DFT results

crystal; space group; expt.; method; volume [Å³/atom]
BaRhZn2; R3m, No. 160; -; DFT-PBEsol; 22.8
CoCu2; P2/m, No. 10; -; DFT-PBEsol; 11.0
MgZn5STe3Se2; Pm, No. 6; -; DFT-PBEsol; 25.2
Ta2CSe2; C2/m, No. 12; -; r²SCAN+D3(BJ); 17.3
Cs2Pt2NiSe4; Fmmm, No. 69; -; DFT-PBEsol; 28.1
Ti4CoSn; P4/mcc, No. 124; -; r²SCAN+rVV10; 16.9
AgCu2PSe4; I-42m, No. 121; -; DFT-r2SCAN; 21.7
L12 Fe3Pd; Pm-3m; volume = 13.91 Å³/atom (diffraction); DFT-PBEsol; 12.3
CoCu6; R-3m, No. 166; -; PET-OMat-S (machine-learned potential); 11.6
Ba2PbZr3O9; C2; -; DFT-r2SCAN; 14.8
FePdNi4; C2/m, No. 12; -; CHGNet 0.3.0 (machine-learned potential); 11.7
BaSr3Ag4As2Sb2; Cm; -; MACE-MPA-0 (machine-learned potential); 27.8
Cd2Hg2ZnTe5; I-4m2; -; Stillinger-Weber (force field); 32.7
rock-salt InP; Fm-3m; InP (F-43m): volume = 25.27 Å³/atom (diffraction); DFT-PBEsol; 20.3
CuCoTiSe4; Imma, No. 74; -; PET-OMat-S (machine-learned potential); 19.6
TiZrS4; C2/c; -; r²SCAN+D3(BJ); 20.9